Simulation summary

Crystal, Space group, Case, Theory, Remark, Result, experiment
Ca2Fe3O8Sc, "Cm, monoclinic", constrained to the Ca2ScIn3O8 lattice, HSE06 hybrid DFT, -, ⟨dNN⟩ 2.109 Å; average distance from the Fe site to its 6 nearest neighbors 2.138 Å, -
FeMn, "P-6m2, hexagonal", ordered P-6m2 structure with 56% unlike-atom pairs, PBEsol+DMFT, -, maximum long-time d-shell magnetic moment in the paramagnetic phase 0.377 Bohr magnetons; maximum equal-time d-shell moment 2.114 Bohr magnetons; quasi-particle mass in units of the bare band mass 1.535, -
Ti5CrMn6, Immm, at 7.5 GPa, CHGNet 0.3.0 (machine-learned potential), -, V/N 12 Å^3/atom, -
PbSn2Te4Zn, "P4mm, tetragonal", under 4 GPa pressure, PET-OMAD-S (machine-learned potential), -, V/N 28 Å^3/atom, -
CoFeNi5Pd4, "Cm, monoclinic", "(001) plane strained biaxially by +3%, remaining dimensions unchanged", r2SCAN meta-GGA, -, net magnetic moment μ 0.9 μ_B/atom, -
C8H18N2Se4, "C2/m, monoclinic", -, DFT-LDA, doubtful: it includes the strain energy of another functional's geometry, ΔEf -0.1 eV/atom, -
dicobalt carbide, "Pnnm, orthorhombic", "ε_[001] = +1.6%, uniaxial", DFT (PBEsol), -, V/N 9 Å^3/atom, unstrained Co2C (Pnnm): volume = 9.38 Å³/atom (diffraction)
Cr3Mn2RuTa2, "Pmmm, orthorhombic", -, PBEsol+SOC, doubtful, net magnetic moment μ 0.3 μ_B/atom, -
ordered PbCd0.5Zn0.5Se2, "P3m1, trigonal", -, DFT-LDA, doubtful: it includes the strain energy of another functional's geometry, ΔEf -0.4 eV/atom, -
Au2I4KTl, "I222, orthorhombic", "(010) plane strained biaxially by -3.6%, remaining dimensions unchanged", MVS, -, calculated minimum direct energy gap 3.171 eV, -
radium oxide, "F-43m, cubic", -, HSE06 hybrid DFT, -, polycrystalline transverse sound velocity 1.174 km/s; Debye characteristic temperature from elastic data 129.9 K, -
Ac2H2SeTe, "P-3m1, trigonal", -, SevenNet-l3i5 (machine-learned potential), -, C44 27.32 GPa; Poisson's ratio (Hill) 0.267; polycrystalline longitudinal sound velocity 3.383 km/s; polycrystalline transverse sound velocity 1.908 km/s; Debye characteristic temperature from elastic data 219.8 K, -
Co2Mo3Pt2Ta, "Fmm2, orthorhombic", -, r2SCAN meta-GGA, -, ΔEf -0.2 eV/atom, -
CoPbRh2, "I4/mmm, tetragonal", +1.5% shear deformation between [001] and [100], DFT (PBEsol), -, density of electronic states g(E) within roughly 0.2 eV on either side of the Fermi level 1.104 states/eV per atom; Fermi-surface average of vF 2.516 10⁵ m/s; electron spin polarization in an energy window around EF -54.75 %; largest on-site spin moment 1.757 Bohr magnetons; energy relative to the unstrained structure 0.923 meV atom⁻¹; shear stress σs 1.315 GPa, -
Co5PtTaTi, "Pmm2, orthorhombic", -, DFT (PBEsol), "doubtful: the average over energy may be far from the value at the Fermi level itself, and can even change the other way", density of electronic states g(E) within roughly 0.2 eV on either side of the Fermi level 0.937 states/eV per atom, -
ordered Ta0.5Nb0.5Re2Mo, "P-4m2, tetragonal", -, PET-OMat-S (machine-learned potential), without LO-TO splitting, highest phonon wavenumber at q = 0 (without LO–TO splitting) 229 1/cm, -